Computed values

orthorhombic CdMgSSe (Pmm2)
functional: PBEsol
volume: 25 Å³ per atom

orthorhombic HfZr2TiO8 (C222), uniaxial strain ∥ [100]: -3%
functional: PBEsol
volume: 13 Å³ per atom

monoclinic W3Zr2Si4 (C2/m)
functional: PBEsol
volume: 16 Å³ per atom

rhombohedral NiPd (R-3m)
functional: PBE
volume: 13 Å³ per atom

tetragonal PrAlSn (I41md), -3% (001) biaxial strain
functional: SevenNet-0 (machine-learned potential)
volume: 26 Å³ per atom

trigonal Tl4V2O7 (P-3m1), uniaxial strain ∥ [1-100]: +2%
functional: PBE
volume: 20 Å³ per atom
experiment: unstrained Tl4V2O7 (P-3m1): volume = 18.17 Å³/atom (293 K, diffraction)

HfZr2SnO8 (Amm2), -0.5% biaxial strain in the (010) plane
functional: CHGNet 0.3.0 (machine-learned potential)
volume: 12 Å³ per atom

orthorhombic CdZnSe2 (Pmn21)
functional: PET-OMAD-S (machine-learned potential)
volume: 25 Å³ per atom

rhombohedral NbSi6C7 (R3m), +1% (0001) biaxial strain
functional: CHGNet 0.3.0 (machine-learned potential)
volume: 11 Å³ per atom

rhombohedral BiSb (R3m)
functional: PET-OMat-S (machine-learned potential)
volume: 34 Å³ per atom

trigonal Hf2S2TeSe (P3m1)
functional: PBE+D3(BJ)
volume: 24 Å³ per atom

monoclinic InVN2Cl2 (Cm), -1% (100) biaxial strain
functional: PET-MAD-S 1.6+D3(BJ) (machine-learned potential)
volume: 19 Å³ per atom

CoVS4 (Cmmm)
functional: LDA
volume: 15 Å³ per atom

rhombohedral CoAg2Al2 (R-3m), AFM stacking of FM (0001) layers
functional: PBE
volume: 15 Å³ per atom

rhombohedral Ga4P3As (R3m)
functional: GFN1-xTB (tight binding)
volume: 23 Å³ per atom

LaYSb2 (P4/mmm)
functional: PBEsol
volume: 31 Å³ per atom

cubic InN, +3% (111) biaxial strain
functional: r2SCAN
volume: 16 Å³ per atom
experiment: unstrained InN (P63mc): volume = 15.39 Å³/atom (diffraction)

L10 PtZn (P4/mmm)
functional: PET-OMat-S (machine-learned potential)
volume: 15 Å³ per atom
experiment: volume = 14.40 Å³/atom (diffraction)

rhombohedral Mg2TiGeO6 (R3), -1.6% (0001) biaxial strain
functional: MACE-MPA-0 (machine-learned potential)
volume: 10 Å³ per atom

cubic Mg3SnO4 (Pm-3m)
functional: LAK
volume: 12 Å³ per atom

orthorhombic InAl (Cmmm)
functional: LDA
volume: 21 Å³ per atom

orthorhombic SrZrO3 (Cmcm)
functional: PBEsol
volume: 14 Å³ per atom
experiment: SrZrO3 (Pnma): volume = 13.79 Å³/atom (diffraction)

rhombohedral HfMoCN (R3m)
functional: BLYP
volume: 12 Å³ per atom

rhombohedral InAlPSb (R3m), +4.5% (0001) biaxial strain
functional: PBE
volume: 30 Å³ per atom

cubic ErS (F-43m), -2.25% (001) biaxial strain
functional: PBE
volume: 30 Å³ per atom
experiment: unstrained ErS (Fm-3m): volume = 20.15 Å³/atom (diffraction)

orthorhombic Cu3TaSe2S2 (Cmm2), +2% (001) biaxial strain
functional: LDA
volume: 21 Å³ per atom

Li13Sn5 (P-3m1), -0.8% uniaxial strain along [1-100]
functional: PET-OMAD-S (machine-learned potential)
volume: 17 Å³ per atom
experiment: unstrained Li13Sn5 (P-3m1): volume = 18.20 Å³/atom (diffraction)

monoclinic PtPdGeSi (P21/m), -1% (100) biaxial strain
functional: PBEsol
volume: 15 Å³ per atom

Cu2ZrBi2 (P-3m1)
functional: PET-OMAD-S (machine-learned potential)
volume: 23 Å³ per atom

In6MoO12 (R-3)
functional: PET-OMAD-S (machine-learned potential)
volume: 12 Å³ per atom

AgI (Fm-3m)
functional: LDA
volume: 26 Å³ per atom
experiment: AgI (P6mm): volume = 34.45 Å³/atom (diffraction)

tetragonal Mn8Fe5Ni3 (P4/mmm)
functional: PBE
volume: 12 Å³ per atom